{"compound": "Ge2TeSe3", "space_group": "P-3m1", "method": "rVV10", "energy of formation [eV/atom]": -0.04}
{"compound": "K₃NaMoWO₈", "space_group": "P3m1", "method": "GW (G0W0 from r²SCAN)", "computed band gap [eV]": 7.16}
{"compound": "Mg₂GeSiN₄", "space_group": "I4̄", "method": "MACE-MPA-0+D3(BJ) (machine-learned potential)", "lowest optical phonon at the zone centre (negative if imaginary) [cm⁻¹]": 255.2}
{"compound": "PdTe2", "space_group": "Pnnm", "method": "r²SCAN+SOC", "volume [Å³/atom]": 25.9, "observed": "PdTe2 (P-3m1): volume = 23.90 Å³/atom (113 K, diffraction)"}
{"compound": "TaMoRu4Rh2", "space_group": "P4/mmm", "method": "WC", "density of states within about 0.2 eV of the Fermi level [states/eV per atom]": 0.881}
{"compound": "Nb₃CN₂", "space_group": "P6̄2m", "method": "TM", "volume [Å³/atom]": 11.0}
{"compound": "Hf₂N₂Se", "space_group": "Immm", "method": "GGA-PBEsol", "volume [Å³/atom]": 17.3}
{"compound": "MgZn₄S₅", "space_group": "I4̄", "method": "r²SCAN", "static permittivity": 8.1}
{"compound": "BaSr₂O₃", "space_group": "Immm", "method": "MACE-MPA-0 (machine-learned potential)", "volume [Å³/atom]": 20.2}
{"compound": "CoFe₇", "space_group": "Fm3̄m", "method": "r²SCAN", "remark": "doubtful; without LO-TO splitting", "top optical phonon [cm-1]": 337}
{"compound": "BaCuAl3", "space_group": "I4mm", "method": "optPBE-vdW", "density of states within about 0.2 eV of the Fermi level [states/eV per atom]": 0.453}
{"compound": "L12 Pd₃Cu", "method": "vdW-DF2", "volume [Å³/atom]": 16.1}
{"compound": "Li₂SrBr₄", "space_group": "C2/m", "method": "r²SCAN+D3(BJ)-ATM", "volume [Å³/atom]": 30.1}
{"compound": "Heusler TiPd₂Sn", "method": "HSE", "remark": "doubtful: it includes the strain energy of another functional's geometry", "energy of formation [eV/atom]": -0.77}
{"compound": "Li2S", "space_group": "Pnma", "method": "BEEF-vdW", "volume [Å³/atom]": 14.4, "observed": "Li2S (Fm-3m): volume = 15.62 Å³/atom (diffraction)"}
{"compound": "Rh2Sn3Ge", "space_group": "Fmm2", "system": "on the lattice of Rh2InSn3", "method": "GGA-PBEsol", "density of states within about 0.2 eV of the Fermi level [states/eV per atom]": 0.416}
{"compound": "Mg3CuAl3Si2", "space_group": "P-62m", "method": "rVV10", "volume [Å³/atom]": 17.2}
{"compound": "Au₄Ca₄BiSb₃", "space_group": "P4̄3m", "method": "PET-MAD-S 1.6 (machine-learned potential)", "energy of formation [eV/atom]": -0.88}
{"compound": "MnFe2Ru", "space_group": "I4/mmm", "method": "GGA-PBEsol", "elastic constant C13 [GPa]": 250.6, "elastic constant C33 [GPa]": 454.1, "elastic constant C44 [GPa]": 234.1, "Poisson's ratio (Hill average)": 0.280, "longitudinal speed of sound in a polycrystal [km/s]": 7.284, "transverse speed of sound in a polycrystal [km/s]": 4.030}
{"compound": "Mg3Zn3Se5Te", "space_group": "P3m1", "method": "GGA-PBEsol", "lowest optical phonon at the zone centre (negative if imaginary) [cm⁻¹]": 25.48}
{"compound": "Ca₃Ag₂Ga", "space_group": "Cmmm", "method": "PET-MAD-S 1.6 (machine-learned potential)", "lowest optical phonon at the zone centre (negative if imaginary) [cm⁻¹]": 32.49}
{"compound": "CdAlB₄", "space_group": "P6/mmm", "method": "HSE", "computed band gap [eV]": 0.00}
{"compound": "BiIn₂SbTe₆", "space_group": "Pm", "method": "r²SCAN", "remark": "doubtful: it includes the strain energy of another functional's geometry", "energy of formation [eV/atom]": -0.29}
{"compound": "rock-salt BaO", "space_group": "Fm3̄m", "method": "GGA-PBEsol", "remark": "doubtful: two programs disagree under PBEsol", "static permittivity": 112.4, "observed": "static permittivity = 34 (at 248 and 333 K, 600 MHz)"}